Calculations on GaCu3Se4 (Pmn21) with r2SCAN yield an average volume per atom of 21 A^3/atom.
With r²SCAN+U, we obtain for α-BFO an average volume per atom of 13 A^3/atom. When it is measured, the volume is 12.46 Å³/atom (298 K, diffraction).
Calculations on Al3FeO6 (R3) with r²SCAN+U yield an average volume per atom of 9 A^3/atom.
Calculations on zirconium mononitride (ZrN) (P63/mmc) with r2SCAN yield an average volume per atom of 12 A^3/atom. When ZrN (Fm-3m) is measured, the volume is 11.99 Å³/atom (diffraction).